Simulation summary

compound, space group, system, experiment, method, result
IrNiO6Sr2, C2/m, -, -, r²SCAN, magnetic moment 0.0 μB per atom
Ni2SeBr2, P-3m1, -, -, HSE06+D3, volume per atom 20 Å³/atom
Cr3Cs3Hg4Sb5, Amm2, -, -, r²SCAN, volume per atom 34 Å³/atom
LiP2Rb2Sc, Ibam, -, -, HSEsol, magnetic moment 0.0 μB per atom
CaAuSb, P63/mmc, -, volume = 23.85 Å³/atom (diffraction), r²SCAN, volume per atom 26 Å³/atom
TaNi3, P63/mmc, -, -, r²SCAN, ρ 12.37 g/cc; signed distance to the hull of all other phases (positive above) 20 meV/atom; atomization energy per atom 5.80 eV/atom; DOS at the Fermi level 0.55 per eV per atom
Co9H, P-3m1, -, -, r²SCAN, largest local moment 1.94 μ_B; magnetic polarization J 1.88 T; magnitude of the spin polarization at the Fermi level 64 %; energy of the lowest non-ferromagnetic order relative to the ferromagnetic state 125 meV per magnetic atom
ε-Ag2V4O11, C2/m, -, -, GGA-PBE, enthalpy of formation -1.9 eV/atom
Ti3PdPt2Sn3, P3m1, -, -, r²SCAN, volume per atom 20 Å³/atom
Sc2CF2, P21/m, -, -, r2SCAN+rVV10, ρ 3.79 g/cc; atomization energy per atom 6.29 eV/atom
Cu2KS2, I4/mmm, -, -, "PET-OMAD, quasi-harmonic to first order (on a structure that the potential relaxed and DFT didn't)", "Grüneisen γ (300 K, ML potential) 1.14"
Cl6NiTc, Fm-3m, -, -, r2SCAN+rVV10, enthalpy of formation -0.8 eV/atom
Ge2Mn3Pd3, P-62m, -, -, r²SCAN, ρ 8.61 g/cc; signed distance to the hull of all other phases (positive above) 95 meV/atom; atomization energy per atom 4.06 eV/atom; DOS at the Fermi level 0.33 per eV per atom
CrF3K, P3_121, -, -, r2SCAN+U, magnetic moment 0.8 μB per atom
CoNi6O8, Immm, -, -, r²SCAN, volume per atom 9 Å³/atom
CrMn3Sb4, P2/m, -, -, r²SCAN, volume per atom 22 Å³/atom
La3SbSe2, I4/mmm, -, -, r2SCAN+rVV10, volume per atom 30 Å³/atom
B2Ca3Ni7, R-3m, -, -, GGA-PBE, shear elastic modulus 55 GPa; Young's modulus (Y) 140 GPa
AgTe2Y, R-3m, -, -, r²SCAN, calculated Eg (direct) 2.05 eV
H7RhSr, R3m, without spin polarization, -, r²SCAN, volume per atom 12 Å³/atom
Pd4Si4Y3, Immm, compare: mixture, -, RPBE, RPBE equilibrium volume 18.41 Å³/atom; RPBE formation energy -0.924 eV/atom
BIrZr, Pmma, -, -, r²SCAN, shear elastic modulus 140 GPa; Young's modulus (Y) 355 GPa
GdN2Nb, P6_3/mmc, -, -, GGA-PBE, enthalpy of formation -1.4 eV/atom
AsLa3Sb2, P-3m1, -, -, r²SCAN, ρ 6.09 g/cc; signed distance to the hull of all other phases (positive above) 15 meV/atom; atomization energy per atom 4.91 eV/atom; DOS at the Fermi level 0.06 per eV per atom
MnSO3·H2O, Ama2, -, -, r2SCAN+U, largest local moment 4.25 μ_B; magnetic polarization J 0.00 T; energy of the lowest non-ferromagnetic order relative to the ferromagnetic state -3.9 meV per magnetic atom
AlMnRu, Cmmm, -, -, "r2SCAN, from the Fermi surface", average plasma frequency ωp 3.18 eV
BaFe2O4, R3, -, "BaFe2O4 (gamma, stuffed tridymite, orthorhombic Cmc2_1, Cmc21): ordered moment = 3.74 μB (for Fe, 300 K, neutron powder diffraction)", r2SCAN+U, largest local moment 3.67 μ_B; magnetic polarization J 0.00 T; energy of the lowest non-ferromagnetic order relative to the ferromagnetic state -349 meV per magnetic atom
Cs3AgI4, P-421c, -, -, GGA-PBE, ρ 4.16 g/cc; atomization energy per atom 2.45 eV/atom
TlAsS2, P21/c, -, -, r²SCAN, exothermicity of the O2 uptake reaction 3.91 eV per molecule; first-step gravimetric O2 capacity 9.3 %
wolframite-type MnO4Re, -, -, -, r2SCAN+U, ρ 7.41 g/cc; signed distance to the hull of all other phases (positive above) 11 meV/atom; DOS at the Fermi level 0.31 per eV per atom
O5STc, C2/c, -, -, HSE, calculated electronic band gap 2.1 eV
B-type Sc2O3, C2/m, -, Sc2O3 (Ia-3): band gap = 5.7 eV, HSE, calculated electronic band gap 5.2 eV